Simulation summary

[DFT (r2SCAN)] rhombohedral ordered Ta₀.₅Nb₀.₅C [R-3m], at 1.5 GPa: density of electronic states g(E) within roughly 0.2 eV on either side of the Fermi level = 0.324 states/eV per atom, mean Fermi velocity ⟨vF⟩ = 7.867 10⁵ m/s
[PBE0@PBE] Mg4SSeTe2 [Amm2]: computed VBM–CBM gap = 3.30 eV
[DFT-PBE] orthorhombic In₂AlN₃ [Cmc2₁]: atomic volume = 14.0 Å³/atom
[PBE+D4] ordered As₂S₁.₅Se₁.₅, two-dimensional crystal, +2% biaxial strain in its plane (remark: doubtful): IP = 5.37 eV
[DFT (LDA)] NiAs-type NiTe [P6₃/mmc], -1.5% biaxial strain in the (0001) plane, other dimensions held: density of electronic states g(E) within roughly 0.2 eV on either side of the Fermi level = 0.582 states/eV per atom, energy difference ΔE with respect to the unstrained lattice = 7.307 meV/atom, average in-plane stress (tensile positive) = -4.662 GPa
[PET-MAD-S 1.6 (machine-learned potential)] WC-type MoP, +1.6% uniaxial strain along [11-20]: atomic volume = 14.6 Å³/atom; vs measured: unstrained MoP (P-6m2): volume 14.35 Å³/atom (diffraction)
[DFT-PBEsol] MgZnGe2O6 [R3] (remark: without LO-TO splitting): ω_max(Γ) = 681 cm⁻¹
[HSE06@PBE] cubic Ca₂SbPO₆ [Fm-3m], at 12 GPa: computed VBM–CBM gap = 2.93 eV
[PET-OMAD-S+D3(BJ) (machine-learned potential)] alpha-quartz SiO₂ [P3₂21], at 5 GPa: atomic volume = 11.1 Å³/atom; vs measured: SiO2 (P3221) at ambient pressure: volume 12.58 Å³/atom (298 K, diffraction)
[DFT (r2SCAN)] KO3Br [R3m], +4.5% shear strain between [0001] and [11-20]: hole effective mass mh* harmonically averaged over directions = 1.436 m_e, energy difference ΔE with respect to the unstrained lattice = 2.087 meV/atom, τ_shear = 0.841 GPa
[DFT-PBEsol] spinel NiCr₂O₄ [Fd-3m], +4.5% biaxial strain in the (001) plane: atomic volume = 10.2 Å³/atom; vs measured: unstrained NiCr2O4 (Fd-3m): volume 10.24 Å³/atom (302 K, diffraction)
[PET-MAD-S 1.6 (machine-learned potential)] hexagonal ordered Ta₀.₅Nb₀.₅N [P-6m2], +2% biaxial strain in the (11-20) plane: energy difference ΔE with respect to the unstrained lattice = 13.47 meV/atom, average in-plane stress (tensile positive) = 9.907 GPa
[DFT (r2SCAN)] monoclinic Au₄N₃Cl₃ [C2]: atomic volume = 18.6 Å³/atom
[DFT-PBEsol] monoclinic Sr₃Ge₂As₄ [P2₁/c], +2% biaxial strain in the (001) plane: unit-cell edge length a = 7.745 angstrom, lattice constant b = 18.78 angstrom, c lattice constant = 7.359 angstrom, ρ_calc = 4.754 g/cm³, mean distance to the closest neighbouring atom = 2.675 angstrom, shortest Sr–X distance (X in the first shell) = 3.099 angstrom; vs measured: Sr3Ge2As4 (P21/c): a = 7.625, b = 18.514, c = 7.47 Å (diffraction structure determination, on the paper's own axes)
[rigid-ion Morse (force field)] geikielite (MgTiO₃) [R-3], on the lattice of MgGeO3: c44 = 79.85 GPa, VRH Poisson's ratio = 0.310, speed of sound (longitudinal, polycrystalline) = 9.392 km/s, vt (polycrystal) = 4.929 km/s, ΘD (elastic) = 763.8 K; vs measured: unstrained MgTiO3 (R-3): Debye temperature 687 K (from elastic constants, from the density and sound velocities measured by Liebermann); unstrained MgTiO3 (ilmenite structure, R-3): longitudinal speed of sound 8.38 km/s (polycrystal), transverse speed of sound 4.49 km/s (polycrystal)
[DFT (r2SCAN)] cotunnite (PbCl₂), +2.25% biaxial strain in the (010) plane, other dimensions held (remark: doubtful): electron band mass = 1.16 m_e